Computed values

Au3InO2 (Pmma), +0.75% uniaxial strain along [001] | PET-OMat-S (machine-learned potential) | volume per atom 19.9 Å3/atom
GaTlNP (R3m), at 3 GPa | GGA-PBEsol | volume per atom 16.9 Å3/atom
Al6Cu3IrRu4 (Amm2), +1.5% biaxial strain in the (001) plane | GGA-PBEsol | volume per atom 13.3 Å3/atom
PtOS (P3m1) | LDA | volume per atom 13.4 Å3/atom
RuNa4O4 (I4/m) | SevenNet-0 (machine-learned potential) | volume per atom 14.1 Å3/atom
diarsenic trioxide (P-3m1) | GGA-PBE | volume per atom 11.9 Å3/atom; vs expt.: As2O3 (P21/c): volume 16.56 Å³/atom (diffraction)
rock-salt strontia | RPBE | volume per atom 18.3 Å3/atom; vs expt.: volume 17.19 Å³/atom (298 K, diffraction)
ordered Hf0.5Ti0.5WSi2 (Pm) | GGA-PBEsol | volume per atom 14.8 Å3/atom
InAlSb2 (Pmn21) | GGA-PBEsol | volume per atom 31.8 Å3/atom
ordered Mg0.5Zn0.5O (P3m1), at 5 GPa | r²SCAN | volume per atom 11.4 Å3/atom
NiRu (P4/mmm) | GGA-PBEsol | volume per atom 11.9 Å3/atom
Hf2TiN3 (C2/m) | GGA-PBE | volume per atom 11.1 Å3/atom
CdSnSSe (Pm), -1.5% biaxial strain in the (001) plane | rev-vdW-DF2 | volume per atom 23.7 Å3/atom
ordered Sn0.375Ge0.625 (P-43m) | GFN1-xTB (tight binding) | volume per atom 27.1 Å3/atom
copper indium oxide (P4mm) | GGA-PBEsol (remark: doubtful) | volume per atom 11.8 Å3/atom; vs expt.: CuInO2 (R-3m): volume 13.60 Å³/atom (diffraction)
orthorhombic iridium monosilicide | GGA-PBEsol | volume per atom 14.0 Å3/atom; vs expt.: volume 13.99 Å³/atom (diffraction)